Computed values

Q: What does DD-PBE0 give for wurtzite ZnO [P63mc] (+1.5% shear strain between [0001] and [11-20])?
A: The calculated band-gap energy is 2.41 eV.
When unstrained ZnO (wurtzite, P63mc) is measured, the band gap is 3.2 eV.

Task: estimate the HSE06 result for MgRhZn [Amm2] (+3% biaxial strain in the (100) plane).
Answer: calculated band-gap energy 0.00 eV

Q: What does HSE06 give for MgZnSeS [Cc]?
A: The calculated band-gap energy is 3.40 eV.

Q: What does PBEsol give for gamma-MgAgSb?
A: The calculated band-gap energy is 0.00 eV.
Experimentally, MgAgSb (I-4c2) has a band gap of 0.16 eV (estimate from experiment).

Q: What does HISS give for ordered Mg₀.₂Zn₀.₈Se [I4̄m2] (-4.5% biaxial strain in the (001) plane, other dimensions held)?
A: The calculated band-gap energy is 3.43 eV.

Task: estimate the PBEsol+U result for TmBi₂O₄Br [P4/mmm] (+1.5% biaxial strain in the (001) plane).
Answer: calculated band-gap energy 1.08 eV

Q: What does LDA give for MgS [P6₃mc]?
A: The calculated band-gap energy is 3.20 eV.

Task: estimate the RS-DDH result for Mo3S5Se [P3m1].
Answer: calculated band-gap energy 1.02 eV